Computed values

Task: estimate the r2SCAN meta-GGA result for FrAuS [Cmcm].
Answer: static dielectric constant ε0 8.2

Task: estimate the MS-PBEl result for Pt3Si2 [P-3m1].
Answer: density of states N(E) averaged over approximately EF ± 0.2 eV 0.378 states/eV per atom

Task: estimate the mBEEF result for MoVFeAl [P4mm] (constrained to the MoMnFeAl lattice).
Answer: density of states N(E) averaged over approximately EF ± 0.2 eV 0.568 states/eV per atom, average vF 3.054 10⁵ m/s, spin polarization near EF 17.68 % and largest local spin magnetic moment μ_spin 1.519 Bohr magnetons

Q: What does DFT-LDA give for Sn7Sb [I-42m] (constrained to the Sn7Ge lattice)?
A: The frequency of the lowest Γ-point optical mode (negative values denote imaginary frequencies) is 34.13 cm-1.

Task: estimate the r2SCAN meta-GGA result for AlGa4Sb2As3 [Cm] (remark: doubtful).
Answer: static dielectric constant ε0 14.1

Q: What does HSE06+D3(BJ) give for VMoS4 [Pm]?
A: The density of states N(E) averaged over approximately EF ± 0.2 eV is 0.304 states/eV per atom.

Q: What does HSE06 hybrid DFT give for Na2RuClBr5 [I4mm] (remark: doubtful)?
A: The theoretical band-gap energy is 1.83 eV.

Measurements on MgMoO4 (C2/m) find a band gap of 4.97 eV (single crystal, optical absorption edge).
Q: What does DD-RSH-CAM give for wolframite-type MgMoO4?
A: The theoretical band-gap energy is 5.11 eV.

Task: estimate the DFT (PBEsol) result for K2TeCl4 [I4/mmm].
Answer: θD from the mean sound velocity 163.5 K

Task: estimate the r2SCAN+rVV10 result for Ni6SiSb [P4/mmm].
Answer: volume 11.4 A^3/atom

Q: What does HSE06 hybrid DFT give for CsRbSe2 [Pmc21] (constrained to the CsRbTe2 lattice)?
A: The theoretical band-gap energy is 2.24 eV.

Q: What does r2SCAN+rVV10 give for MgTl2SnS4 [I-42m]?
A: The theoretical band-gap energy is 1.11 eV.

Task: estimate the r2SCAN meta-GGA result for Ta2Ti4C3N3 [P3m1].
Answer: density ρ 8.560 g/cm3, avg. NN distance rNN 2.151 Å, lattice parameter a 3.009 Å, lattice constant c 15.62 Å and average distance from the Ti site to its 6 nearest neighbors 2.162 Å

Q: What does DFT-LDA give for La6N4SeS [C2/m]?
A: The ΔEf is -1.81 eV/atom.

Q: What does DFT (PBEsol) give for Cd3Hg2S2Te3 [Imm2]?
A: The frequency of the lowest Γ-point optical mode (negative values denote imaginary frequencies) is 21.53 cm-1.

Q: What does r2SCAN meta-GGA give for Nb2GaB [Cm]?
A: The volume is 15.1 A^3/atom.